## monoclinic Sr2PdZnSi6 (#8)
PET-OMat-S (machine-learned potential) results
formation energy from the elements: -0.35 eV per atom

## monoclinic SnSiO4 (#3)
PBEsol+D3(BJ) results
remark: doubtful: it includes the strain energy of another functional's geometry
formation energy from the elements: -2.13 eV per atom

## WAl12 (Im-3)
PET-OMat-S (machine-learned potential) results
formation energy from the elements: -0.09 eV per atom

## orthorhombic Ga2Al3As5 (#44)
DFT-PBE results
remark: doubtful: it includes the strain energy of another functional's geometry
formation energy from the elements: -0.42 eV per atom

## trigonal VS2 (#164)
DFT (LDA) results
formation energy from the elements: -1.07 eV per atom

## Hf2ZrSe6 (C2/m), sheet, 1 layer
PET-MAD-S 1.6+D3(BJ) (machine-learned potential) results
formation energy from the elements: -1.47 eV per atom

## monoclinic Nb2W3Mo2 (#12)
DFT-PBEsol results
remark: doubtful: it includes the strain energy of another functional's geometry
formation energy from the elements: -0.04 eV per atom

## rhombohedral Ga2S3 (#167)
DFT (LDA) results
formation energy from the elements: -0.70 eV per atom
expt.: Ga2S3 (Cc): formation enthalpy -516 kJ/mol (298 K, thermochemical tables)

## Sc4ZrTi2O12 (R-3)
DFT (LDA) results
remark: doubtful: it includes the strain energy of another functional's geometry
formation energy from the elements: -3.67 eV per atom

## SnGeBi2Sb2Te8, sheet
DFT-r2SCAN results
remark: doubtful: it includes the strain energy of another functional's geometry
formation energy from the elements: -0.16 eV per atom

## orthorhombic HfTiN (#65)
SevenNet-0 (machine-learned potential) results
formation energy from the elements: -1.30 eV per atom

## Ru2PtNi (P4mm)
DFT-r2SCAN results
remark: doubtful: it includes the strain energy of another functional's geometry
formation energy from the elements: 0.04 eV per atom